First-principles data

MoRu (No. 51) was studied in PBEsol, where its volume equals 14.3 Å³/atom.
Within MACE-MPA-0 (machine-learned potential), Zr₂GaS₄ (No. 10) (remark: without LO-TO splitting) is found to have a highest zone-center phonon of 297 cm-1.
Within WC, Pt3Pd6Tl2Cd (C2/m) is found to have a density of states within about 0.4 eV of the Fermi level of 0.839 states/eV per atom.
WVN (No. 12) was studied in SevenNet-0 (machine-learned potential), where its volume equals 11.5 Å³/atom.
Within PBEsol, KAgTe (No. 187) is found to have a formation energy of -0.60 eV/atom.
Y₆Al₂C (No. 225) was studied in optB88-vdW, where its theoretical band gap equals 0.00 eV.
Within EAM (force field), TiPd4 (I4/m) is found to have a bulk modulus of 151 GPa.
BaAu₂GaGe (No. 119) (-0.75% (110) biaxial strain) was studied in PBEsol, where its density of states within about 0.2 eV of the Fermi level equals 0.461 states/eV per atom, its energy relative to the unstrained cell equals 0.557 meV/atom and its mean in-plane stress, positive in tension equals -0.534 GPa.
silver cyanide (AgCN) (No. 183) was studied in HSE06+D3(BJ) (remark: doubtful: it includes the strain energy of another functional's geometry), where its formation energy equals 0.56 eV/atom. As measured, AgCN (R3m) has a formation enthalpy of 146 kJ/mol (298 K).
Li₃HF₂ (No. 71) was studied in PBEsol, where its lowest optical phonon at the zone centre (negative if imaginary) equals 233.5 cm⁻¹, its mean electronic relative permittivity equals 2.494 and its long-wavelength refractive index (mean over directions) equals 1.579.
KAgCdSeS (No. 2) was studied in PBEsol, where its electron effective mass equals 0.37 m_e.
Within rVV10, HfPtSe₂Te₂ (No. 12) is found to have a lattice constant a of 6.748 Å, a lattice constant b of 3.890 Å, a lattice constant c of 11.97 Å, a density of 8.316 g/cm³, a mean distance to the nearest neighbour of 2.742 Å and a mean distance from Hf to its 6 nearest neighbours of 2.898 Å.
Within r²SCAN, Pd₂CuIn (No. 139) is found to have a resistivity at 300 K of 3.6 μΩ cm.
NaBaAgSnTeS₃ (No. 1) was studied in HSE06 (remark: doubtful: it includes the strain energy of another functional's geometry), where its energy of mixing from NaBaAgSnS4 and NaBaAgSnTe4 in the I-4 structure equals 17.01 meV/atom.
Within TPSSh, ordered In₀.₄Ga₀.₂Al₀.₄As (No. 119) is found to have a theoretical band gap of 1.23 eV.
Within PBEsol, Bi2O2Se (I4/mmm) (+2.4% shear strain between [100] and [001]) is found to have a lowest optical phonon at the zone centre (negative if imaginary) of 53.02 cm⁻¹, a mean lattice thermal conductivity at 300 K of 2.684 W/(m K), a lattice thermal conductivity across the c axis at 300 K of 3.237 W/(m K), a lattice thermal conductivity along the c axis at 300 K of 1.578 W/(m K) and a mean lattice thermal conductivity at 300 K with a single isotope of each element of 2.703 W/(m K). Experiment gives unstrained Bi2O2Se (I4/mmm) a thermal conductivity of 1 W/(m K) (polycrystal, 295 K, measured total). Experiment gives unstrained Bi2O2Se (I4/mmm) a thermal conductivity of 1.74 W/(m K) (single crystal, in the basal plane, 300 K, frequency-domain thermoreflectance) and a thermal conductivity of 0.92 W/(m K) (single crystal, along c, 300 K, frequency-domain thermoreflectance).
ordered AlP₀.₈As₀.₂ (No. 44) was studied in r²SCAN (remark: doubtful), where its electron effective mass equals 0.32 m_e.
Within HSE06, Sr4Ta2O9 (P63/m) is found to have a density of 6.036 g/cm³, a mean distance to the nearest neighbour of 2.094 Å, a lattice constant a of 5.882 Å, a lattice constant c of 15.72 Å and a mean distance from the Sr site to its first shell of neighbours of 2.521 Å.
Within PET-OMat-S (machine-learned potential), FeAu (P4/nmm) is found to have a formation energy of 0.08 eV/atom.
Within PBEsol, In₂Al₅P₃As₄ (No. 160) is found to have a hole mass (harmonic mean over directions) of 0.239 m_e, a shear modulus (Hill average) of 37.33 GPa, a Young's modulus (Hill average) of 95.54 GPa, an elastic constant C11 of 129.2 GPa and an elastic constant C12 of 47.17 GPa.
Sn₆SiO₈ (No. 216) was studied in SCAN, where its theoretical band gap equals 1.70 eV.
Pb3SnS4 (Amm2) (+1.6% biaxial strain in the (001) plane, other dimensions held) was studied in r2SCAN+rVV10, where its mean distance to the nearest neighbour equals 2.648 Å, its shortest distance from Pb to its first shell of neighbours equals 2.664 Å and its longest distance from Pb to its first shell of neighbours equals 3.031 Å.
Within PBEsol, YSc₂In₃Te₆ (No. 12) is found to have a lowest optical phonon at the zone centre (negative if imaginary) of 48.35 cm⁻¹.
CaAuSi₃ (No. 107) (cell parameters taken from CaCuSi₃) was studied in WC, where its theoretical band gap equals 0.00 eV.